- ZrP2 (zirconium phosphide) (P6/mmm): DFT-PBEsol density of states within about 0.2 eV of the Fermi level 0.601 states/eV per atom, mean Fermi velocity 7.112 10⁵ m/s, Drude plasma energy (mean over directions) 8.092 eV, Drude plasma energy (in the basal plane) 8.683 eV, Drude plasma energy (along c) 6.757 eV, resistivity times mean free path, ρλ (mean over directions) 6.622 10⁻¹⁶ Ω m²
- α-Sn (Fd-3m): DFT-PBEsol density of states within about 0.2 eV of the Fermi level 0.070 states/eV per atom, shear modulus (Hill average) 21.37 GPa, Young's modulus (Hill average) 54.67 GPa, elastic constant C11 61.56 GPa, elastic constant C12 31.18 GPa, elastic constant C44 26.85 GPa [expt.: C11 69 GPa (gray tin, 300 K), C12 29.3 GPa (gray tin), C44 36.2 GPa (semiconducting form); Sn (I41/amd): shear modulus 19 GPa (single crystal), Young's modulus 45 GPa (approximate)]
- HfTi2N3 (I4/mmm): DFT (LDA) density of states within about 0.2 eV of the Fermi level 0.345 states/eV per atom
- Li2AgGe (lithium silver germanide) (F-43m): DFT-PBEsol density of states within about 0.2 eV of the Fermi level 0.266 states/eV per atom, mean Fermi velocity 9.496 10⁵ m/s, shear modulus (Hill average) 32.98 GPa, Young's modulus (Hill average) 83.72 GPa, elastic constant C11 77.45 GPa, elastic constant C12 51.99 GPa
- LaVBN (P4/nmm), constrained to the LaNiBN lattice: DFT-PBEsol density of states within about 0.2 eV of the Fermi level 0.659 states/eV per atom
- TiMoN (titanium molybdenum nitride) (I41md): DFT-PBEsol density of states within about 0.2 eV of the Fermi level 0.820 states/eV per atom, Drude plasma energy (mean over directions) 3.156 eV, Drude plasma energy (in the basal plane) 3.509 eV, Drude plasma energy (along c) 2.294 eV, resistivity times mean free path, ρλ (mean over directions) 12.77 10⁻¹⁶ Ω m², resistivity times mean free path, ρλ (in the basal plane) 10.82 10⁻¹⁶ Ω m²
- AlB2-type ScB2: RPBE density of states within about 0.2 eV of the Fermi level 0.302 states/eV per atom, mean Fermi velocity 6.048 10⁵ m/s
- VMoC (vanadium molybdenum carbide) (I-4m2): DFT-PBE density of states within about 0.2 eV of the Fermi level 0.707 states/eV per atom
- Pd (Fm-3m): DFT-PBE density of states within about 0.2 eV of the Fermi level 2.248 states/eV per atom, mean Fermi velocity 2.745 10⁵ m/s, Drude plasma energy (mean over directions) 7.035 eV, resistivity times mean free path, ρλ (mean over directions) 4.324 10⁻¹⁶ Ω m² [expt.: plasma energy 5.46 eV (Drude fit by eye to infrared optical constants)]
- IrO2 (iridium oxide) (P42/mnm), biaxially strained by -2.4% in the (001) plane: DFT-PBE density of states within about 0.2 eV of the Fermi level 0.465 states/eV per atom, energy relative to the unstrained cell 18.44 meV/atom, mean in-plane stress, positive in tension -12.00 GPa
- purple gold (AuAl2), biaxially strained by +1% in the (001) plane: DFT (LDA) density of states within about 0.2 eV of the Fermi level 0.301 states/eV per atom, mean Fermi velocity 10.80 10⁵ m/s, energy relative to the unstrained cell 1.425 meV/atom, mean in-plane stress, positive in tension 1.347 GPa
- rock-salt ScN: DFT-PBEsol density of states within about 0.2 eV of the Fermi level 0.030 states/eV per atom, shear modulus (Hill average) 166.3 GPa, Young's modulus (Hill average) 396.3 GPa, elastic constant C11 429.4 GPa, elastic constant C12 106.3 GPa, elastic constant C44 169.6 GPa
- Ag-Sn compound Ag2Sn (Fm-3m): DFT (r2SCAN) density of states within about 0.2 eV of the Fermi level 0.381 states/eV per atom, mean Fermi velocity 11.55 10⁵ m/s
- B1 ScSb, under an applied pressure of 1.5 GPa: DFT-PBEsol density of states within about 0.2 eV of the Fermi level 0.187 states/eV per atom, mean Fermi velocity 6.997 10⁵ m/s, shear modulus (Hill average) 38.67 GPa, Young's modulus (Hill average) 99.56 GPa, elastic constant C11 184.3 GPa, elastic constant C12 24.81 GPa
- ordered Hf0.5Zr0.5N (R3m): rVV10 density of states within about 0.2 eV of the Fermi level 0.356 states/eV per atom, mean Fermi velocity 6.070 10⁵ m/s
- ordered Ta0.5Nb0.5N (P-6m2): DFT-PBE (remark: doubtful) density of states within about 0.2 eV of the Fermi level 0.071 states/eV per atom
- Y-Ag compound YAg (Pm-3m): WC density of states within about 0.2 eV of the Fermi level 0.646 states/eV per atom, mean Fermi velocity 5.479 10⁵ m/s
- IrSe2 (iridium selenide) (P42/mnm): DFT (r2SCAN) density of states within about 0.2 eV of the Fermi level 1.131 states/eV per atom
- TiMoC (titanium molybdenum carbide) (I-4m2): DFT-PBEsol density of states within about 0.2 eV of the Fermi level 0.585 states/eV per atom, shear modulus (Hill average) 103.2 GPa, Young's modulus (Hill average) 266.4 GPa, elastic constant C11 471.4 GPa, elastic constant C12 115.2 GPa, elastic constant C13 127.6 GPa
- NiAs-type TiAs (P63/mmc): rSCAN density of states within about 0.2 eV of the Fermi level 0.752 states/eV per atom, mean Fermi velocity 3.214 10⁵ m/s
- hcp Hf (P63/mmc): DFT-PBEsol density of states within about 0.2 eV of the Fermi level 0.797 states/eV per atom, Drude plasma energy (mean over directions) 4.240 eV, Drude plasma energy (in the basal plane) 4.153 eV, Drude plasma energy (along c) 4.408 eV, resistivity times mean free path, ρλ (mean over directions) 13.56 10⁻¹⁶ Ω m², resistivity times mean free path, ρλ (in the basal plane) 15.09 10⁻¹⁶ Ω m²
- α′-Ag3In (Pm-3m), -0.5% biaxial strain in the (001) plane: DFT-PBEsol (remark: doubtful) density of states within about 0.2 eV of the Fermi level 0.295 states/eV per atom
- Ru-Cu-Al compound RuCuAl4 (I422): DFT-PBEsol density of states within about 0.2 eV of the Fermi level 0.493 states/eV per atom, elastic constant C11 144.9 GPa, elastic constant C12 149.3 GPa, elastic constant C13 62.85 GPa, elastic constant C33 183.0 GPa, elastic constant C44 45.30 GPa
- A15 Nb3Sn (Pm-3n): DFT-PBE density of states within about 0.2 eV of the Fermi level 1.475 states/eV per atom